First-principles data

1. He [P63/mmc]: rVV10 (remark: doubtful: two programs disagree under rVV10) atomic volume 12.1 A^3/atom
2. YOCl (yttrium oxychloride) [No. 166]: HSE06+D3 atomic volume 19.4 A^3/atom; vs experiment: YOCl (P4/nmm): volume = 16.75 Å³/atom (diffraction)